Simulation summary

| Formula | Space group | System | experiment | Method | Remark | Result |
|---|---|---|---|---|---|---|
| triclinic Ta5NbO15 | #1 | - | - | PBEsol | - | average volume per atom 12.7 Å³ per atom |
| Ge5SSeTe3 | Cm | (010) surface, 8.2 Å film | - | PBE | - | CBM depth below vacuum 4.03 eV |
| L12 PdCu3 | Pm-3m | - | - | PBE | - | D(E) averaged from about 0.4 eV below to about 0.4 eV above E_F 0.369 states/eV per atom |
| ferroelectric orthorhombic zirconia(100) | - | thickness t = 7.9 Å | - | PBEsol | - | IP 7.34 eV |
| Co3O4 | I41/amd | In substituting for Co (4-fold site), 1 in 12 | - | PBE | doubtful: the cells may be in different spin or electronic states, so their differences needn't come from the stated change | unit-cell parameter a 5.788 Å; unit-cell parameter c 8.187 Å; average distance from the dopant site to its 4 nearest neighbors 2.060 Å; volumetric strain based on volume per atom 5.811 % |
| hexagonal SnMoS4 | #187 | In atom occupying a Sn lattice site, x_In = 25% | - | LDA | doubtful | total magnetic moment per cell 0.000 Bohr magnetons; maximum local spin moment 0.000 Bohr magnetons |
| r-BN | R3m | - | BN (hexagonal (layered), P63/mmc): smallest direct gap 6.42 eV (film, 300 K, photocurrent excitation spectroscopy) | HSE06@PBE | - | calculated smallest direct gap 6.118 eV |
| orthorhombic PtNiGeSi(100) | #31 | thickness t = 7.0 Å | - | PBEsol | - | surface energy per unit area 1.65 J/m² |
| Mn3As2 | C2/m | (010) surface, 6.9 Å film | - | PBEsol | - | calculated energy gap 0.00 eV |
| cubic Si4Ge3C | #215 | neutral C interstitial, 32-atom supercell, elemental reference states | - | PBE | - | E_form 2.01 eV |
| trigonal MoSTe | #164 | ultrathin sheet, layer count 4 | - | HSE06@PBE | - | calculated smallest direct gap 1.853 eV |
| monoclinic Au3Ag | #12 | neutral Ag vacancy, supercell size: 36 atoms, chemical potential limit: Au-rich | - | r2SCAN | doubtful: it includes the strain energy of another functional's geometry | E_form 0.34 eV |
| monoclinic Cd12Se9TeS2 | #8 | - | - | PBE | - | average volume per atom 29.7 Å³ per atom |
| tetragonal CeCu2SiGe(100) | #107 | thickness t = 4.1 Å | - | PBE | - | net magnetization 0.18 μB/atom |
| Zn2Cd6S3Se5 | Cm | - | - | r2SCAN | - | electron effective mass 0.12 mₑ |
| defect chalcopyrite zinc gallium telluride | - | neutral Ga vacancy (site 2 of 2), 35-atom supercell | - | vdW-DF-cx | - | total magnetic moment per cell 1 Bohr magnetons; maximum local spin moment 0.395 Bohr magnetons |
| tetragonal sodium ferrite | #92 | - | NaFeO2 (β, Pna21): ordered moment 4.2 μB (for Fe, 290 K) | PBEsol | - | maximum local spin moment 3.442 Bohr magnetons |
| α-cobalt(10-10) | - | thickness t = 6.5 Å | Co (P63/mmc): work function 5 eV (approximate mid-value of reported values) | PBE | - | E_vac − E_F 4.70 eV |
| tetragonal NaKHCl | #119 | - | - | r2SCAN | - | formation energy from the elements -1.14 eV per atom |
| trigonal HfWCN | #156 | S atom occupying a N lattice site, x_S = 11.1% | - | PBEsol | - | unit-cell parameter a 2.991 Å; unit-cell parameter c 5.820 Å; average distance from the dopant site to its 6 nearest neighbors 2.374 Å; volumetric strain based on volume per atom 2.483 % |
| rhombohedral TiSiC2(11-20) | #160 | thickness t = 4.8 Å | - | HSE03 | - | CBM depth below vacuum 3.82 eV |
| rhombohedral lanthanum aluminate(11-20) | - | thickness t = 10.7 Å | - | PBE+D3 | doubtful: it includes the strain energy of another functional's geometry | surface energy per unit area 1.81 J/m² |
| MgCdSe2 | I-42d | (110) surface, 6.4 Å film | - | PBE0@PBE | - | calculated energy gap 3.65 eV |
| InGa3TeSe3 | P3m1 | P substituting for Se (site 2 of 3), 1 in 12 | - | PBE0 | doubtful | total magnetic moment per cell 0.500 Bohr magnetons; maximum local spin moment 0.105 Bohr magnetons |
| trigonal TaNbN | #157 | - | - | r2SCAN | - | unit-cell parameter a 5.297 Å; unit-cell parameter c 4.961 Å; D_calc 11.89 g/cm³; mean distance to the closest neighbouring atom 2.152 Å; average distance between Nb and its 3 nearest neighbours 2.166 Å |
| rhombohedral Ga2CS | #160 | neutral Ga vacancy (4-fold site), 28-atom supercell | - | PBE+D3(BJ) | doubtful: the moment doesn't fit the electron count, so bands are partly filled on this k-mesh | total magnetic moment per cell 0.779 Bohr magnetons; maximum local spin moment 0.706 Bohr magnetons |
| HfZr3O8 | I-42m | - | - | PW91 | - | calculated maximum gap around the Fermi energy 4.214 eV; calculated highest occupied to lowest unoccupied eigenvalue gap 4.214 eV |
| CaFe2P2 | I4/mmm | (100) surface, 3.8 Å film | - | PBEsol | - | E_vac − E_F 3.82 eV |
| InAlO3 | P63/mmc | (10-10) surface, 5.6 Å film | - | r2SCAN | - | surface energy per unit area 1.02 J/m² |
| trigonal NbMoSe2Te2 | #156 | Al atom occupying a Mo lattice site, sublattice concentration 1/4 | - | PET-OMat-S (machine-learned potential) | doubtful: it includes the strain energy of another functional's geometry | substitution energy 1.53 eV |
| orthorhombic HfZrTi2Se8 | #25 | In atom occupying a Ti lattice site (site 1 of 2), sublattice concentration 1/4 | - | vdW-DF-cx | doubtful: it includes the strain energy of another functional's geometry | substitution energy 2.53 eV |
| cubic Cr3Te(110) | #225 | thickness t = 4.2 Å | - | LDA | - | net magnetization 0.00 μB/atom |